DFT results

tetragonal Ga2FeSe4 (I-42m) by PET-OMat-S (machine-learned potential) -> atomic volume 24.9 Å³ per atom
β-tin Ge (I41/amd) by PET-OMat-S (machine-learned potential) -> atomic volume 19.3 Å³ per atom [lab value: Ge (Fd-3m): volume = 22.64 Å³/atom (298 K, diffraction)]